Simulation summary

With DFT (LDA), we obtain for ordered Sn₀.₅Ge₀.₅ (0001) [R3̄m, No. 166] (21.5 Å film, hydrogen-capped) (remark: doubtful: it includes the strain energy of another functional's geometry) a γ (relative to bulk and molecular H₂) of 0.316 J/m2. Calculations on RuHfSr₂O₆ [I4/m, No. 87] with LAK yield a density of states within about 0.4 eV of the Fermi energy of 0.241 states/eV per atom, a near-EF spin polarization of -99.88 % and a maximum site-projected spin moment of 1.429 Bohr magnetons. Calculations on ReBaH₉ [P6₃/mmc, No. 194] with DFT-r2SCAN (remark: doubtful: it includes the strain energy of another functional's geometry) yield a formation energy of -0.35 eV atom⁻¹. With PBE+D3(BJ), we obtain for a neutral H interstitial in SrAu2Se4 [I41/a] (28-atom cell, from the pure elements) (remark: doubtful: it includes the strain energy of another functional's geometry) a formation energy E_f of 0.69 eV. Calculations on ZrTaC2 [P4/mmm] with DFT-PBEsol yield a density of states within about 0.4 eV of the Fermi energy of 0.259 states/eV per atom. Calculations on YRbS₂ [R3̄m, No. 166] with DFT-r2SCAN yield a theoretical smallest direct gap of 3.397 eV. Calculations on a (110) film of Cd2As2O7 (about 11 Å thick) with PBE0@PBE yield an ionisation energy of 8.97 eV. Calculations on D03 LaMg₃ with DFT-PBEsol yield a polycrystalline Poisson's ratio ν (Hill average) of 0.218, a vL (polycrystal) of 4.721 km/s, a transverse wave speed cT in a polycrystalline solid of 2.834 km/s and a Debye temperature from elastic constants of 316.8 K. Calculations on YCl₃ [P6₃/m, No. 176] with PET-OMat-S+D3(BJ) (machine-learned potential) yield a cell volume per atom of 23.3 Å3/atom. When YCl3 (C2/m) is measured, the volume is 31.05 Å³/atom (diffraction). With DFT-PBEsol, we obtain for a neutral Ti monovacancy (site 3 of 3) in ordered Zr₀.₂₅Ti₀.₇₅O₂ [Cm, No. 8] (36-atom cell, from the pure elements) a formation energy E_f of 15.73 eV. With DFT-PBE, we obtain for FeTlCs₂F₆ (110) [Fm3̄m, No. 225] (6.6 Å film) a net magnetization of 0.50 Bohr magnetons per atom. With AM05, we obtain for a neutral Ti vacancy in cubic SrTiO3 [Pm-3m] (35-atom cell) a maximum site-projected spin moment of 0.335 Bohr magnetons.